First-principles data

## NbBiLi₂O₆ (R3̄), (112̄0) slab, 5.3 Å film
BLYP results
calculated Eg: 1.03 eV

## dolomite-type MgCdC2O6 (R-3)
r2SCAN results
a-axis lattice constant: 4.795 Å
unit-cell edge length c: 15.54 Å
experimental value: a = 4.782, c = 15.697 Å (powder XRD)

## AlYO₃ (Imma), neutral Al-on-Y antisite, 40-atom cell
PBEsol results
mean outward displacement of first-shell atoms from the defect site: -0.275 Å
largest displacement of a host atom: 0.521 Å

## SnBiSbTe4 (R3m), sheet, 2 layers
revTPSS results
calculated Eg: 0.46 eV

## LaRu2Si2 (I4/mmm), Sb substituting for Si, 25% Sb
LDA results
mean density of states in a window of roughly ±0.4 eV centred on EF: 0.486 states/eV per atom

## In2Ga3As5 (C2)
PBEsol results
remark: without LO-TO splitting
highest optical phonon frequency at Γ: 260 cm⁻¹
experimental value: In0.4Ga0.6As (alloy, F-43m): highest zone-centre phonon 260 cm⁻¹ (far-infrared reflectivity)

## TaNb3O10 (Pm)
MACE-MPA-0 (machine-learned potential) results
mean atomic volume: 17.7 Å^3/atom

## FeLiP (P4/nmm), neutral Li vacancy defect, 24-atom cell
LDA results
mean density of states in a window of roughly ±0.4 eV centred on EF: 0.660 states/eV per atom